GeSe (Cmcm)
functional: r2SCAN+rVV10
volume per atom: 22.7 Å³/atom
measured: GeSe (Pnma): volume = 22.57 Å³/atom (diffraction)

Ti2Ni2Cu2InAl (P-4m2, No. 115)
functional: r2SCAN meta-GGA
free-carrier plasma energy without interband screening: 3.11 eV
minimum unscreened plasma energy over polarizations: 2.99 eV
lowest bulk plasmon energy: 14.61 eV
fraction of incident sunlight absorbed by an opaque specimen: 49 %
VLT (10 nm film): 28 %
spectral width of the indefinite-permittivity range: 0.00 eV

NdZnIn (P6_3/mmc, No. 194)
functional: r2SCAN meta-GGA
volume per atom: 24.5 Å³/atom

Ta3Pt5 (P4/mmm, No. 123)
functional: r2SCAN meta-GGA
free-carrier plasma energy without interband screening: 3.33 eV
minimum unscreened plasma energy over polarizations: 2.70 eV
lowest bulk plasmon energy: 15.17 eV
fraction of incident sunlight absorbed by an opaque specimen: 51 %
VLT (10 nm film): 22 %
spectral width of the indefinite-permittivity range: 0.00 eV

TlAg2AuBr8 (P-1, No. 2)
functional: r2SCAN+rVV10
centroid of the occupied Au 5d PDOS (E_VBM = 0): -4.07 eV
Br 4p orbital occupancy per atom: 5.3
centroid of the occupied Br 4p PDOS (E_VBM = 0): -2.09 eV

Ba5Cd2Sb4O2 (C2/m, No. 12), 121Sb Mössbauer effect
functional: r2SCAN+rVV10
mean IS (vs. InSb): 0.62 mm/s

La4IrAsS2 (P2/m, No. 10)
functional: r2SCAN+rVV10
reflectivity at 450 nm: 36 %
reflectivity at 550 nm: 33 %
reflectivity at 633 nm: 30 %
reflectivity at 650 nm: 29 %

Na2SnBr5 (Cmcm)
functional: r2SCAN+rVV10
real part of the dielectric function at 633 nm: 3.8
Im(ε) at 633 nm: 1.1

La3Al3Si (Imm2, No. 44)
functional: r2SCAN meta-GGA
saturation magnetisation μ_0M_s: 0.070 T
spin polarisation at the Fermi level: 35 %

Ga13Sn3 (Amm2, No. 38)
functional: r2SCAN meta-GGA
average Bader volume of Ga: 19.1 Å^3
average Bader volume of Sn: 25.5 Å^3

K2PbMnCl6 (C2/m, No. 12)
functional: r2SCAN+U+rVV10
volume per atom: 28.2 Å³/atom

CeYGeCl2 (P3m1)
functional: r2SCAN+rVV10
conduction-band effective mass: 0.41 mₑ

Cs3TlTe2O8 (P-3m1, No. 164)
functional: r2SCAN meta-GGA
average Bader volume of Cs: 36.2 Å^3
average Bader volume of Tl: 27.6 Å^3
average Bader volume of Te: 13.3 Å^3
average Bader volume of O: 19.6 Å^3

ternary skutterudite Ge3Ir2Se3
functional: r2SCAN meta-GGA
dE_g/dP: 22.9 meV/GPa
theoretical dE_g/d ln V: -2.76 eV
theoretical change in the smallest direct energy gap per unit volumetric strain: -2.76 eV
K: 120 GPa

SrPtZnAl (R3m)
functional: r2SCAN meta-GGA
principal component of the electric field gradient at the strontium site: -9.17 ×10²¹ V/m²
EFG asymmetry (Sr): 0.00
Sr quadrupolar coupling magnitude: 67.7 MHz
highest Sr NQR frequency: 11.3 MHz
principal component of the electric field gradient at the zinc site: 9.46 ×10²¹ V/m²
EFG asymmetry (Zn): 0.00

Li8AuIn2 (R-3m)
functional: r2SCAN meta-GGA
shortest Li–Au bond length: 2.60 Å
shortest Li–Li bond length: 2.72 Å
shortest Li–In bond length: 2.87 Å

CaCrTi(PO4)3 (R3c, No. 161)
functional: r2SCAN+U
principal component of the electric field gradient at the phosphorus site: -1.65 ×10²¹ V/m²
EFG asymmetry (P): 0.99

HgH2F5 (P1, No. 1)
functional: r2SCAN+rVV10
theoretical band gap: 0.96 eV

La3Pt4Al4 (Immm)
functional: r2SCAN meta-GGA
La 5d orbital occupancy per atom: 2.2
EF-referenced center of mass of the occupied La 5d partial DOS: -2.96 eV
La 4f orbital occupancy per atom: 0.2
EF-referenced center of mass of the occupied La 4f partial DOS: -2.30 eV
Pt 5d orbital occupancy per atom: 9.0
EF-referenced center of mass of the occupied Pt 5d partial DOS: -3.69 eV

YbCoH4 (Cmcm)
functional: r2SCAN meta-GGA
volume per atom: 8.2 Å³/atom

bismuth fluoride (P6_3/mmc, No. 194)
functional: r2SCAN meta-GGA
conduction-band effective mass parallel to the ab plane: 1.8 mₑ
effective electron mass in the c direction: 3.4 mₑ

KAu2F7 (C2/c, No. 15)
functional: r2SCAN meta-GGA
shortest Au–F bond length: 1.91 Å
shortest K–F bond length: 2.67 Å

Fe6Rh5Pt (P2/m, No. 10)
functional: r2SCAN meta-GGA
plasma energy: 5.17 eV
root mean square (RMS) electron velocity on the Fermi surface: 4.44 ×10⁵ m/s
ρ0λ product: 11.6 ×10⁻¹⁶ Ω m²
minimum plasma energy ħω_p: 5.06 eV
largest principal plasma frequency: 5.23 eV
figure of merit ρλ along the optimal transport axis: 10.4 ×10⁻¹⁶ Ω m²

Zr5Sb (Cmmm)
functional: r2SCAN meta-GGA
plasma energy: 2.95 eV
root mean square (RMS) electron velocity on the Fermi surface: 2.51 ×10⁵ m/s
ρ0λ product: 15.7 ×10⁻¹⁶ Ω m²
minimum plasma energy ħω_p: 2.70 eV
largest principal plasma frequency: 3.21 eV
figure of merit ρλ along the optimal transport axis: 13.2 ×10⁻¹⁶ Ω m²